First-principles data

- TlInBi2 (space group P4/mmm): SevenNet-0 (machine-learned potential) (remark: without LO-TO splitting) highest Γ-point phonon frequency 60 1/cm
- 3R-WS2 (space group R3m), -4.5% biaxial strain in the (0001) plane: PBE+D3(BJ) (remark: without LO-TO splitting) highest Γ-point phonon frequency 450 1/cm [expt.: unstrained WS2 (P63/mmc): highest zone-centre phonon 438.3 cm⁻¹ (powder, 300 K, infrared reflectance)]
- SiGe (space group P-3m1, trigonal), +4.5% biaxial strain in the (0001) plane, other dimensions held: PET-OMAD-S (machine-learned potential) (remark: without LO-TO splitting) highest Γ-point phonon frequency 422 1/cm [expt.: Si0.5Ge0.5 (diamond-type random alloy, Fd-3m): highest zone-centre phonon 490 cm⁻¹ (film, 300 K, Raman scattering)]
- PbSi4C4Sn (space group P3m1, trigonal): PET-OMat-S (machine-learned potential) (remark: without LO-TO splitting) highest Γ-point phonon frequency 836 1/cm
- ZrTiO4 (space group I-4m2, tetragonal): PBE (remark: without LO-TO splitting) highest Γ-point phonon frequency 635 1/cm [expt.: ZrTiO4 (alloy, Pbcn): highest zone-centre phonon 799 cm⁻¹ (Raman spectroscopy)]
- wurtzite CdTe, +2% biaxial strain in the (0001) plane: Stillinger-Weber (force field) (remark: without LO-TO splitting) highest Γ-point phonon frequency 166 1/cm [expt.: unstrained CdTe (F-43m): highest zone-centre phonon 141 cm⁻¹ (Raman scattering)]
- stannite CuZn2GaS4, -1% uniaxial strain along [001]: PBEsol (remark: without LO-TO splitting) highest Γ-point phonon frequency 352 1/cm
- Se (space group P3121, trigonal), +3% biaxial strain in the (0001) plane: r2SCAN+rVV10 (remark: without LO-TO splitting) highest Γ-point phonon frequency 240 1/cm [expt.: unstrained Se (trigonal, P3121): highest zone-centre phonon 237 cm⁻¹ (A1 Raman)]
- HgS (space group P63mc, hexagonal), +0.75% biaxial strain in the (0001) plane: Stillinger-Weber (force field) (remark: without LO-TO splitting) highest Γ-point phonon frequency 347 1/cm [expt.: unstrained HgS (P3121): highest zone-centre phonon 342 cm⁻¹ (Raman and infrared spectroscopy)]
- RhNiAl2 (space group P4/mmm, tetragonal), -1.2% uniaxial strain along [001]: PBE (remark: without LO-TO splitting) highest Γ-point phonon frequency 393 1/cm
- Ru5Ni (space group P-6m2): MACE-MPA-0 (machine-learned potential) (remark: without LO-TO splitting) highest Γ-point phonon frequency 234 1/cm
- LiGaS2 (space group P-3m1), +3% biaxial strain in the (0001) plane, other dimensions held: PBEsol (remark: without LO-TO splitting) highest Γ-point phonon frequency 355 1/cm
- B2 ZrRu (space group Pm-3m, cubic): PBEsol (remark: without LO-TO splitting) highest Γ-point phonon frequency 192 1/cm
- ZrNiSi2 (space group Pmm2, orthorhombic): PET-OMat-S (machine-learned potential) (remark: without LO-TO splitting) highest Γ-point phonon frequency 467 1/cm
- NbP (space group I41md, tetragonal), +1% biaxial strain in the (001) plane, other dimensions held: r2SCAN (remark: without LO-TO splitting) highest Γ-point phonon frequency 381 1/cm [expt.: unstrained NbP (I41md): highest zone-centre phonon 391 cm⁻¹ (single crystal, Raman at room temperature)]
- Na2Be3S4 (space group P-6m2, hexagonal), +2.4% biaxial strain in the (0001) plane: PBEsol (remark: without LO-TO splitting) highest Γ-point phonon frequency 683 1/cm
- Al2PSb (space group P3m1, trigonal), -3% uniaxial strain along [11-20]: CHGNet 0.3.0 (machine-learned potential) (remark: without LO-TO splitting) highest Γ-point phonon frequency 360 1/cm
- SnPbSe2 (space group R-3m, rhombohedral): PBEsol (remark: without LO-TO splitting) highest Γ-point phonon frequency 142 1/cm
- GaInAsSb (space group P3m1, trigonal): PET-MAD-S 1.6 (machine-learned potential) (remark: without LO-TO splitting) highest Γ-point phonon frequency 238 1/cm
- 2H-WSe2, +2.4% biaxial strain in the (0001) plane: PBE+D3(BJ) (remark: without LO-TO splitting) highest Γ-point phonon frequency 299 1/cm [expt.: unstrained WSe2 (P63/mmc): highest zone-centre phonon 310 cm⁻¹ (resonant Raman scattering)]
- ZrS2, sheet, +4.8% uniaxial strain in its plane, at right angles to a shortest lattice vector: GFN1-xTB (tight binding) (remark: without LO-TO splitting) highest Γ-point phonon frequency 273 1/cm
- GeSiC2 (space group P3m1): GFN1-xTB (tight binding) (remark: without LO-TO splitting) highest Γ-point phonon frequency 714 1/cm
- Na2Li2TeSe (space group R3m, rhombohedral): LDA (remark: without LO-TO splitting) highest Γ-point phonon frequency 296 1/cm
- stannite Cu2HgSiTe4 (space group I-42m, tetragonal), -1.2% biaxial strain in the (001) plane: PBEsol (remark: without LO-TO splitting) highest Γ-point phonon frequency 355 1/cm
- alpha-Al2O3 (space group R-3c, rhombohedral), -3.6% biaxial strain in the (0001) plane: PBE (remark: without LO-TO splitting) highest Γ-point phonon frequency 775 1/cm [expt.: unstrained Al2O3 (corundum, R-3c): highest zone-centre phonon 751 cm⁻¹ (ceramic, Raman backscattering)]
- ScInO3 (space group R3c, rhombohedral), at 9 GPa: PBEsol (remark: without LO-TO splitting) highest Γ-point phonon frequency 667 1/cm
- InGaPAs (space group P-4m2), +1.5% biaxial strain in the (001) plane: PBEsol (remark: without LO-TO splitting) highest Γ-point phonon frequency 330 1/cm
- Bi2O2Se (space group I4/mmm, tetragonal), -2.4% uniaxial strain along [001], other dimensions held: PBE+D3(BJ) (remark: without LO-TO splitting) highest Γ-point phonon frequency 440 1/cm
- Al2Cu (space group I4/mmm, tetragonal): SevenNet-l3i5 (machine-learned potential) (remark: without LO-TO splitting) highest Γ-point phonon frequency 290 1/cm
- PdSi (space group P213): PBEsol (remark: without LO-TO splitting) highest Γ-point phonon frequency 280 1/cm
- WO3 (space group Pm-3m, cubic), +1.5% biaxial strain in the (110) plane: PBEsol (remark: without LO-TO splitting) highest Γ-point phonon frequency 568 1/cm
- ZnCl2 (space group R-3m, rhombohedral), at 1.5 GPa: PBE+D3(BJ) (remark: without LO-TO splitting) highest Γ-point phonon frequency 266 1/cm